- orthorhombic Bi4Ni2Mg in #63: r2SCAN+rVV10 E_f -0.12 eV/atom
- In4As2Se3 in Imm2: r2SCAN+rVV10 E_f -0.52 eV/atom
- InN: r2SCAN E_f -0.10 eV/atom; vs experimental value: formation enthalpy = -4.8 kcal/mol (298 K)
- cubic HgTi3H3 in #223: PBEsol E_f -0.45 eV/atom
- orthorhombic ReF4 in #43: r2SCAN E_f -2.21 eV/atom
- monoclinic SnAgF8 in #12: PBE E_f -1.54 eV/atom
- trigonal Mo2VCsO8 in #164: PBE E_f -2.16 eV/atom
- tetragonal Na3PS4: r2SCAN E_f -1.06 eV/atom
- tetragonal MgLi2Br4 in #121: r2SCAN E_f -1.69 eV/atom
- orthorhombic NaSbO3 in #70: r2SCAN E_f -1.73 eV/atom
- orthorhombic Pt2IrSc2Ge2 in #55, spin polarisation off: r2SCAN E_f -1.05 eV/atom
- rhombohedral Y2Li3P3 in #166: r2SCAN E_f -1.34 eV/atom
- hexagonal SnSc6B10 in #187, spin polarisation off: PBE E_f -0.80 eV/atom
- antifluorite K2O: r2SCAN+rVV10 E_f -1.22 eV/atom; vs experimental value: formation enthalpy = -86.4 kcal/mol (anti-fluorite, 298 K)
- rhombohedral Fe3CuO6 in #146: r2SCAN E_f -1.41 eV/atom
- monoclinic Mo2O5 in #11: r2SCAN+U E_f -1.93 eV/atom
- monoclinic EuSb3O8 in #5: r2SCAN E_f -1.89 eV/atom
- cubic PtPdV6 in #200: r2SCAN E_f -0.33 eV/atom
- tetragonal CdLa2Sb4 in #115: r2SCAN+rVV10 E_f -0.93 eV/atom
- tetragonal MnCsO2 in #82: r2SCAN+U E_f -1.80 eV/atom
- Rb2BiBS4 in P21/m: r2SCAN E_f -0.94 eV/atom
- NaF2(BF4) in P-1: r2SCAN E_f -2.38 eV/atom
- trigonal Ir2Th2C in #164: r2SCAN E_f -0.23 eV/atom
- orthorhombic perovskite CrLaO3: r2SCAN E_f -3.19 eV/atom; vs experimental value: formation enthalpy = -1536 kJ/mol (298.15 K, from solid-state cell emf measured at 875-1175 K)